## chromium tetraboride (Immm), -1.6% biaxial strain in the (001) plane
LDA results
density of states within about 0.2 eV of the Fermi level: 0.092 states/eV per atom

## hafnium germanate (Cmmm), +3% biaxial strain in the (001) plane, other dimensions held
mBJ results
calculated smallest direct gap: 3.200 eV

## Co3PdGeSi3 (R3)
mBEEF results
remark: doubtful: it includes the strain energy of another functional's geometry
energy of formation: -0.4 eV per atom

## TaNb2SiC4 (P3m1)
r²SCAN results
lowest optical phonon at the zone centre (negative if imaginary): 72.21 cm⁻¹

## Ca2SiSe5 (Cm)
MS-B86bl results
remark: doubtful
mean electron mass: 0.39 electron masses

## Hf2TiTe6 (P-3m1)
rVV10 results
lowest optical phonon at the zone centre (negative if imaginary): 18.87 cm⁻¹

## BaMgTe2 (R-3m)
r²SCAN results
energy of formation: -1.5 eV per atom

## GaAlTe3 (Cc)
PET-MAD-S 1.6+D3(BJ) (machine-learned potential) results
shear modulus (Hill average): 19.39 GPa
Young's modulus (Hill average): 47.44 GPa
highest zone-centre vibration of the computed cell: 354.0 cm⁻¹
Poisson's ratio (Hill average): 0.223
longitudinal speed of sound in a polycrystal: 3.274 km/s
transverse speed of sound in a polycrystal: 1.954 km/s

## ScCoFeGe2 (I-4m2)
LDA results
bulk modulus: 161 GPa

## CuHg2GaTe3S (Cm)
HSE06 results
calculated smallest direct gap: 0.662 eV

## HfZr2S4Se2 (P-3m1)
PET-OMat-S+D3(BJ) (machine-learned potential) results
elastic constant C44: 14.64 GPa
Poisson's ratio (Hill average): 0.223

## SiC (P3m1)
HSEsol results
remark: without LO-TO splitting
top optical phonon: 966 cm⁻¹
observed: SiC (3C (zinc blende), F-43m): highest zone-centre phonon 797.5 cm⁻¹ (292 K, FTIR reflectance)